- cubic Ag1 Al3 (Pm-3m, cubic): GGA-PBEsol minimum optical phonon frequency ω_min at the Γ point (imaginary modes negative) 96.82 cm-1
- ZrTaSiGe (Pmmm), at 12 GPa: GGA-PBE calculated band-gap energy 0.0 eV
- tetragonal Cu4 K1 S3 (P4/mmm, tetragonal): GGA-PBEsol E_f -0.5 eV atom⁻¹
- monoclinic Cr2 Ga2 Ge1 O8 (C2/m, monoclinic): PBE+U E_f -2.0 eV atom⁻¹
- As2 Bi2 S3 Se1 Te2, freestanding sheet: PBE0@PBE (remark: doubtful) VBM depth below vacuum 6.2 eV
- monoclinic Cr1 Na1 Si1 Zn3 (C2/m, monoclinic): GGA-PBE lattice parameter a 10.20 Å, unit-cell edge length b 9.601 Å, lattice parameter c 5.006 Å, conventional unit cell angle β 119.1 °
- cubic Al2 Li1 Pd1 (Fm-3m, cubic): MACE-MPA-0 (machine-learned potential) V/N 14 Å³/atom; vs observed: volume 13.81 Å³/atom (diffraction)
- trigonal Pt1 Se4 Zr1 (P-3m1, trigonal): DFT-LDA E_f -0.9 eV atom⁻¹